{"formula": "C4H3BrN2", "sg": "P21/c", "case": "at 3 GPa", "xc": "r2SCAN+D3(BJ)", "cell parameter a [Å]": 5.929, "lattice parameter b [Å]": 11.88, "unit-cell parameter c [Å]": 6.477, "calculated density [g/cm³]": 2.535, "⟨dNN⟩ [Å]": 1.242, "shortest center-to-vertex distance in the H coordination polyhedron [Å]": 1.081, "experimental value": "C4H3BrN2 (P21/c): a = 6.137 Å (single crystal, 193 K, single-crystal X-ray diffraction, on the paper's own axes)"}
{"formula": "SnGe2Te3", "sg": "P21/m", "xc": "r2SCAN+rVV10", "calculated density [g/cm³]": 5.932, "⟨dNN⟩ [Å]": 2.770, "cell parameter a [Å]": 6.528, "lattice parameter b [Å]": 4.138, "unit-cell parameter c [Å]": 13.50, "conventional unit cell angle β [degrees]": 96.72}
{"formula": "Ta2AgO6", "sg": "P-1", "case": "on the lattice of V2AgO6", "xc": "DFT-PBEsol", "remark": "doubtful: a missing or small moment may come from starting with too little spin, or none", "DOS near EF (about ±0.2 eV) [states/eV per atom]": 0.468}
{"formula": "ordered Cd2Mg0.5Hg0.5BeTe4", "sg": "Imm2", "case": "+2.4% shear strain between [001] and [010]", "xc": "DFT-HSE06", "theoretical Eg (direct) [eV]": 1.682, "directionally averaged hole effective mass (harmonic mean) [m_e]": 0.279, "strain energy Es [meV/atom]": 1.397, "shearing stress (τ) [GPa]": 0.593}